DFT results

- VCo3 in P63/mmc, +3% biaxial strain in the (0001) plane: MEAM (force field) volume 12 Å³ per atom [expt.: unstrained VCo3 (P6/mmm): volume 11.21 Å³/atom (diffraction)]
- CuNi₂Sc₃ in P3̄m1, trigonal, -1.6% equibiaxial strain in (0001): r2SCAN density of states within about 0.4 eV of the Fermi level 0.651 states/eV per atom, energy relative to the unstrained cell 4.988 meV/atom, mean in-plane stress, positive in tension -3.087 GPa